Ga5AlAs6 in R3, +1.2% biaxial strain in the (0001) plane | GFN1-xTB (tight binding) | volume: 24 Å³ per atom
Fe3CoNi2 in C2/m, +1% biaxial strain in the (001) plane | DFT-PBE | volume: 11 Å³ per atom
yttrium hexaboride in Pm-3m | MACE-MPA-0 (machine-learned potential) | volume: 10 Å³ per atom
Ag3Cu2NiIn2 in Amm2 | DFT-PBE | volume: 17 Å³ per atom
MnCdSe2 in R-3m, -2.4% biaxial strain in the (0001) plane | MACE-MPA-0 (machine-learned potential) | volume: 22 Å³ per atom
Al11Ta2Ti3 in P4mm | PET-OMAD-S (machine-learned potential) | volume: 16 Å³ per atom
orthorhombic perovskite rubidium niobate | DFT-r2SCAN | volume: 14 Å³ per atom; vs observed: volume 13.63 Å³/atom (300 K, diffraction)
MoTaZr2C4 in C2/m, -3% biaxial strain in the (100) plane | DFT-r2SCAN | volume: 11 Å³ per atom